* BaNi2V2O8 [R-3]: r2SCAN+U volume per atom 12.7 A^3/atom [observed: volume = 12.55 Å³/atom (diffraction)]
* Li2CrN2 [Pna2_1]: DFT-r2SCAN volume per atom 9.9 A^3/atom
* LuCu6O8Cl [Fm-3m]: DFT-r2SCAN volume per atom 11.9 A^3/atom
* Ir3TeIBr6 [R3m]: r2SCAN+rVV10 volume per atom 27.4 A^3/atom
* SrMoO3 [P-1]: r2SCAN+U volume per atom 12.8 A^3/atom
* Co5Se4 [R3m]: DFT-r2SCAN volume per atom 19.1 A^3/atom
* NaLiThTeO6 [P4_2/m]: DFT-r2SCAN volume per atom 12.9 A^3/atom
* RbCrRe2As3 [P21/m]: r2SCAN+rVV10 volume per atom 23.0 A^3/atom
* Sr4CoO5 [Cmcm]: DFT-r2SCAN volume per atom 15.9 A^3/atom
* Th3Si4Cl2 [P-3m1]: r2SCAN+rVV10 volume per atom 23.2 A^3/atom
* Tl2OsBr6 [I4/m]: DFT-r2SCAN volume per atom 30.8 A^3/atom
* Fr2Ac3SbPo4 [R-3m]: r2SCAN+rVV10 volume per atom 46.8 A^3/atom
* K2SiBr6 [Fm-3m]: r2SCAN+rVV10 volume per atom 29.1 A^3/atom
* CsAuI2Cl [I4/mmm]: DFT-PBE volume per atom 41.2 A^3/atom
* V2Ni7Rh [Pm]: DFT-PBE volume per atom 11.6 A^3/atom
* Th2AlH4 [I4/mcm]: DFT-r2SCAN volume per atom 13.6 A^3/atom